GaScZnSe3Te [P1] / DFT (PBEsol) / shear modulus (Hill average) 10.59 GPa / Young's modulus (Hill average) 28.28 GPa / Poisson's ratio (Hill average) 0.335 / longitudinal speed of sound in a polycrystal 2.991 km/s / transverse speed of sound in a polycrystal 1.490 km/s
ZnPtHfMg [F-43m], at 5 GPa / HSE06 hybrid DFT (remark: without LO-TO splitting) / highest zone-center phonon frequency 285 cm-1
Cd5Rb [P6/mmm], on the lattice of RbAu5 / r2SCAN meta-GGA / density of states within about 0.2 eV of the Fermi level 0.425 states/eV per atom / Drude plasma energy (mean over directions) 5.791 eV / Drude plasma energy (in the basal plane) 4.817 eV / Drude plasma energy (along c) 7.362 eV / resistivity times mean free path, ρλ (mean over directions) 13.36 10⁻¹⁶ Ω m² / resistivity times mean free path, ρλ (in the basal plane) 16.66 10⁻¹⁶ Ω m²
Ga7As4Sb3 [R3m] / DFT (PBEsol) / elastic constant C44 31.93 GPa / Poisson's ratio (Hill average) 0.257 / Vickers hardness (empirical estimate) 5.205 GPa / longitudinal speed of sound in a polycrystal 4.407 km/s / transverse speed of sound in a polycrystal 2.519 km/s / elastic Debye temperature 284.3 K
NbLaO4 [P4/nbm] / DFT (PBEsol) (remark: without LO-TO splitting) / highest zone-center phonon frequency 772 cm-1; vs observed: NbLaO4 (C2/c): highest zone-centre phonon 803 cm⁻¹ (at room temperature, by Raman spectroscopy, on a polycrystal)
AgCuLa2Zn2P4 [Cm] / HSE12 / calculated smallest direct gap 0.948 eV / hole mass (harmonic mean over directions) 0.251 m_e
AgIr2Cu [P4/mmm] / DFT (PBEsol) / lowest optical phonon at the zone centre (negative if imaginary) 67.61 cm⁻¹ / resistivity from phonons at 300 K (in the basal plane) 17.15 μΩ cm / resistivity from phonons at 300 K (along c) 32.43 μΩ cm / electron-phonon coupling constant λ 0.701 / electrons' mean free path at 300 K 3.056 nm
MgAgCsTe2 [I-4m2] / r2SCAN meta-GGA / calculated smallest direct gap 2.211 eV
In2B3N5 [I-4m2] / PET-OMat-S+D3(BJ) (machine-learned potential) / volume 9.0 Å³/atom
La2NaCsO4 [P-6m2] / r2SCAN meta-GGA / volume 18.8 Å³/atom
Cd4S2SeTe [R3m] / HSE06 hybrid DFT / formation energy -0.70 eV/atom
NbBiFe2O6 [R3] / r2SCAN+rVV10 / net magnetic moment 0.80 μB/atom
GaBAsSb [Cc] / HSE06 hybrid DFT / calculated smallest direct gap 0.908 eV / hole mass (harmonic mean over directions) 0.157 m_e
LuCoPO [P4/nmm], +0.75% biaxial strain in the (001) plane / r2SCAN meta-GGA (remark: without LO-TO splitting) / highest zone-center phonon frequency 563 cm-1
Ni2Pt3Ru [P3m1] / DFT (PBEsol) / bulk modulus 267 GPa
AgMgCsS2 [Cmme], -3% biaxial strain in the (010) plane / HISS+SOC / calculated smallest direct gap 3.514 eV / energy relative to the unstrained cell 8.351 meV/atom / mean in-plane stress, positive in tension -1.677 GPa
GeBi2Te4 [R-3m], -3.6% uniaxial strain along [1-100], other dimensions held / r2SCAN+rVV10 (remark: without LO-TO splitting) / highest zone-center phonon frequency 160 cm-1; vs observed: unstrained GeBi2Te4 (R-3m): highest zone-centre phonon 159.8 cm⁻¹ (single crystal, 4 K, Raman scattering)
ordered Mg0.6Zn0.4O [C2/m], -1.5% biaxial strain in the (010) plane / r2SCAN meta-GGA / volume 9.3 Å³/atom
Sc2InGaN4 [Pm] / r2SCAN meta-GGA / calculated smallest direct gap 2.037 eV
HfTe3 [P2_1/m] / r2SCAN+D3(BJ) / mean distance from Hf to its 8 nearest neighbours 2.994 Å
LaNiZnSi [R3m] / r2SCAN meta-GGA / phonon-limited resistivity at 300 K 42.5 μΩ cm
RuPt [Pm-3m] / HSE06 hybrid DFT (remark: without LO-TO splitting) / highest zone-center phonon frequency 166 cm-1
AuMoZr2 [Fm-3m], +1% biaxial strain in the (001) plane / r2SCAN meta-GGA / volume 19.2 Å³/atom
AuBaSi [P6_3/mmc] / DFT-LDA / density of states within about 0.2 eV of the Fermi level 0.733 states/eV per atom
Bi2O2Se [I4/mmm] / DD-RSH-CAM / calculated band gap 1.11 eV
Cs2PuCl6 [P-3m1], +0.8% biaxial strain in the (11-20) plane / DFT (PBEsol) / strain normal to the (11-20) plane -0.476 %
LiLa2AuO2Se2 [P-4m2] / HSE06 hybrid DFT / calculated smallest direct gap 2.167 eV
NiScGe [P-62m] / DFT (PBEsol) / phonon-limited resistivity at 300 K 28.1 μΩ cm
In2Pd2MgBa [P-3m1] / r2SCAN meta-GGA / calculated band gap 0.00 eV
Ga3P2As [P3m1], +1.5% biaxial strain in the (0001) plane / HSE06 hybrid DFT / calculated band gap 1.85 eV
RhMo3 [P6_3/mmc] / DFT (PBEsol) / density of states within about 0.2 eV of the Fermi level 1.236 states/eV per atom
TiV2Ga4 [I4/mmm] / HSE06 hybrid DFT / elastic constant C33 279.1 GPa / elastic constant C44 84.84 GPa / Poisson's ratio (Hill average) 0.230 / longitudinal speed of sound in a polycrystal 6.289 km/s / transverse speed of sound in a polycrystal 3.723 km/s / elastic Debye temperature 502.0 K